First-principles data

At the optB88-vdW level, As1 Bi1 Ga3 P1 (space group Imm2) shows an average volume per atom of 26 Å^3/atom.
According to PBEsol, indium bismuthide (InBi) (space group P4₂/mnm) has an average volume per atom of 40 Å^3/atom. In experiments on InBi (P4/nmm), the volume is 29.88 Å³/atom (diffraction).
According to PBEsol, Mg1 S1 Se3 Zn3 (space group Pmm2) (remark: without LO-TO splitting) has a highest phonon wavenumber at q = 0 (without LO–TO splitting) of 308 cm^-1.
At the r2SCAN level, Ag1 Ir1 Sc2 (space group Fm3̄m) shows an EPC constant λ of 0.237 and a mean free path le of conduction electrons at 300 K of 11.71 nm.
According to r2SCAN, Cu1 Na1 O4 Sc2 (space group R3̄m) (periodic 1/1 multilayer) has an average volume per atom of 14 Å^3/atom.
At the PBEsol level, Cd3In2O6 (space group R3m) (on the lattice of Mg3In2O6) (remark: doubtful: the gap is so narrow that the bands may be crossed or inverted) shows a calculated band gap of 0.1 eV.
At the PBEsol level, As1 B2 N1 (space group P4̄m2) shows an average volume per atom of 9 Å^3/atom.
At the r2SCAN level, Pt2Mo-type VNi₂ ((010) plane strained biaxially by -1.6%) shows an average volume per atom of 11 Å^3/atom. Experiment gives unstrained VNi2 (Immm) a volume of 11.57 Å³/atom (diffraction).
At the r2SCAN+D4 level, magnesium gallate (MgGa₂O₄) (space group Cmcm) shows a lowest zone-centre optic mode frequency (negative when imaginary) of 56.82 cm^-1, an average electronic part of the relative permittivity of 3.784 and an isotropically averaged refractive index n(λ → ∞) of 1.945. Experiment gives MgGa2O4 (spinel, Fd-3m) a refractive index of 1.88 (single crystal, at 600 nm, ellipsometry).
At the PBE0 level, SrCaO4 (space group C2) (+3% biaxial strain in the (001) plane, other dimensions held) shows a calculated min. direct gap of 6.149 eV.
At the PBEsol level, Al4 O8 Ti1 (space group C2/m) shows a calculated band gap of 2.5 eV.
According to vdW-DF3-opt1, tetraarsenic triselenide (As₄Se₃) (space group R3̄m) (remark: without LO-TO splitting) has a highest phonon wavenumber at q = 0 (without LO–TO splitting) of 262 cm^-1.
According to r2SCAN, Ge1 Lu3 S2 (space group P3̄m1) (lattice fixed to that of Sc₃GeS₂) has an electrical resistivity at 300 K of 27 μΩ·cm.
According to HSEsol, In2PdNi (space group P4/mmm) has a density of states N(E) averaged over approximately EF ± 0.2 eV of 0.317 states/eV per atom and a mean Fermi speed of 9.662 10⁵ m/s.
At the PBEsol level, C2 K1 N2 Na1 (space group C2/c) shows an average electronic part of the relative permittivity of 2.202 and an isotropically averaged refractive index n(λ → ∞) of 1.484. Experiment gives C2 K1 N2 Na1 (phase not stated) a refractive index of 1.465 (at 589 nm).
According to r2SCAN, Ba2 O6 Ru1 Sr1 (space group I4/m) ((001) plane strained biaxially by -1%) (remark: not the ground state) has an average volume per atom of 15 Å^3/atom.